| compound | theory | mean atomic volume [Å³ per atom] | measured |
|---|---|---|---|
| litharge (PbO) | DFT-LDA | 18.8 | volume 19.83 Å³/atom (295 K, diffraction) |